r²SCAN0 predicts that the Bi_S defect (site 2 of 3) in Sr2SiS4 [P2_1/m, No. 11] (on 1 of 16 sublattice sites) has a calculated energy separation between the highest filled and lowest empty states of 2.134 eV, a net spin magnetic moment per cell of 1 Bohr magnetons and a largest local spin magnetic moment μ_spin of 0.289 Bohr magnetons.
DFT (r2SCAN) predicts that Fe2Pd3Pt3 [Fmmm, No. 69] (remark: not the ground state) has a magnetic moment per atom of 1.16 μB per atom.
DFT (r2SCAN) predicts that a neutral Co vacancy (7-fold site) in V4Co5Sb5 [I-4] (28-atom cell) has an average nearest-neighbor outward relaxation at the defect site of -0.051 Å and a maximum displacement of a host atom from its unrelaxed position of 0.206 Å.
HISS gives a nanosheet of BaV2F12 [P1, No. 1] (thickness of 2 layers) an E_vac − E_CBM of 6.71 eV.
MS-B86bl gives Ta4Ir4Al7Pb [Fmm2, No. 42] (near pair) a density of states within about 0.4 eV of the Fermi energy of 0.352 states/eV per atom.
DFT-PBEsol predicts that a neutral H interstitial in Zr2Ta2WC5 [C2/m] (30-atom cell, from the pure elements) has a ΔE_f of 1.63 eV.
DFT-PBEsol predicts that Cr5Mn (110) [C2/m, No. 12] (10.6 Å thin film) has a calculated E_g of 0.00 eV.
DFT (LDA) predicts that the P_Se defect (3-fold site) in V2Se3 [P2_1/m, No. 11] (on 1 of 18 sublattice sites) has a density of states within about 0.4 eV of the Fermi energy of 0.774 states/eV per atom.
DFT (LDA) predicts that SrMgPd [Pnma, No. 62] (remark: doubtful: it includes the strain energy of another functional's geometry) has a heat of formation of -0.53 eV per atom.
HISS gives the (100) surface of Ba2TbNbO6 [I4/m] (5.9 Å film) a magnetic moment per atom of 0.60 μB per atom.
hybrid DFT (HSE06) gives Ga3N2P (100) [Imm2, No. 44] (6.8 Å thin film) an E_vac − E_CBM of 3.49 eV.
DFT-PBEsol gives Mn2Fe3Co2Ni3 [Pm, No. 6] a density of states within about 0.4 eV of the Fermi energy of 1.269 states/eV per atom, a spin polarization P close to the Fermi level of 11.59 % and a largest local spin magnetic moment μ_spin of 2.381 Bohr magnetons.
DFT-PBEsol predicts that YSc4Pd5 (101) [P4/mmm, No. 123] (6.5 Å thin film) has a calculated E_g of 0.00 eV.
EV93 gives HgZn2S3 (100) [Imm2, No. 44] (3.9 Å thin film) an E_vac − E_CBM of 3.26 eV.
TM gives CdPSe2S [C2/m, No. 12] an electron effective mass m* of 0.24 m_e.
HSEsol predicts that GaAl2N3 (100) [C2/m, No. 12] (12.3 Å thin film) has a VBM depth below vacuum of 5.33 eV.
r²SCAN+SOC gives the neutral Va_Au defect (next to 6 In and 3 Sc) in ScAuIn [P-62m, No. 189] (27 atoms/cell) a density of states within about 0.4 eV of the Fermi energy of 0.397 states/eV per atom.
HSE06+D3(BJ) predicts that gallium monosulfide (GaS) [R-3m, No. 166] has a calculated maximum gap around the Fermi energy of 2.237 eV and a calculated energy separation between the highest filled and lowest empty states of 2.237 eV. When GaS (3-layer polytype, R-3m) is measured, the band gap is 2.55 eV (film, room-temperature photoluminescence).
rMS-RPBEl predicts that YPd4Sb2 (001) [P4_2/mnm, No. 136] (10.8 Å thin film) has a density of states within about 0.2 eV of the Fermi energy of 0.585 states/eV per atom.
HSE03 gives the Co_Cu defect in AgCuIn4 [Fmmm, No. 69] (on 1 of 4 sublattice sites) a density of states within about 0.4 eV of the Fermi energy of 0.377 states/eV per atom.
DFT (LDA) predicts that CsLiCd3O4 [Cm] has an electron effective mass m* of 0.24 m_e.
DFT (r2SCAN) gives SrCa4Mg [P4/mmm] a unit-cell parameter a of 4.080 Å, a c-axis length of 14.92 Å, a mass density of 1.821 g/cm^3, an average nearest-neighbor distance ⟨d_NN⟩ of 3.707 Å and a shortest interatomic distance d_min of 3.451 Å.
TM gives A15 triniobium germanide (remark: doubtful: the average over energy may be far from the value at the Fermi level itself, and can even change the other way) a density of states within about 0.4 eV of the Fermi energy of 1.118 states/eV per atom.
MACE-MPA-0 (machine-learned potential) gives the (11-20) facet of discandium carbide (Sc2C) [P-3m1, No. 164] (9.9 Å thin film) a surface energy γ of 1.51 J/m².